Crystal & Symmetry & Case & experiment & Functional & Result \\
\hline
tetragonal TaRu & - & - & volume 15.79 Å³/atom (diffraction) & PET-OMAD-S (machine-learned potential) & volume 15.5 A^3/atom \\
In2Sc3N5 & Immm & - & - & DFT (PBEsol) & orientationally averaged effective hole mass (harmonic average) 0.444 m₀ \\
zircon (ZrSiO4) & - & uniaxial [001] strain of +1.5% & unstrained ZrSiO4 (I41/amd): band gap 7.1 eV (estimate from synchrotron-excited luminescence spectra) & PBE0@PBE & computed band gap 7.62 eV \\
Sr3Ru2S7 & C2/m & under an applied pressure of 1 GPa & - & DFT (PBE) & DOS within ~0.4 eV of E_F 0.520 states/eV per atom \\
MgSiSb2 & R-3m & - & - & DFT (PBE) & formation enthalpy 0.12 eV/atom \\
SnSe2 & - & sheet, on the lattice of SnS2 & - & DFT (PBE) & ionization energy 5.63 eV \\
NbWTe4 & - & atomically thin sheet & - & MACE-MPA-0 (machine-learned potential) & formation enthalpy -0.28 eV/atom \\
zirconium germanate & I41/a & uniaxial [001] strain of +2.25% & - & DFT (PBEsol) & average transverse strain -0.504 % \\
Hf3Nb2CN4 & R-3m & - & - & PET-OMAD-S (machine-learned potential) & volume 11.2 A^3/atom \\
Fe4CoPt5 & P4/mmm & uniaxial [100] strain of -0.75% & - & PET-OMat-S (machine-learned potential) & E_strained − E_unstrained 0.961 meV/atom; uniaxial stress (tension positive) -3.251 GPa \\
Mg4SSeTe2 & P3m1 & - & - & DFT (PBEsol) & orientationally averaged effective hole mass (harmonic average) 0.505 m₀ \\
Au3Cu2Ag3 & P-4m2 & biaxially strained by -3% in the (001) plane & - & DFT (PBE) & lattice parameter a 3.919 Å; c 8.424 Å; ρ_calc 13.37 g cm⁻³; mean nearest-neighbor separation 2.771 Å; minimum distance from Cu to its nearest neighbors 2.771 Å; d_max from Cu to its first coordination shell 2.889 Å \\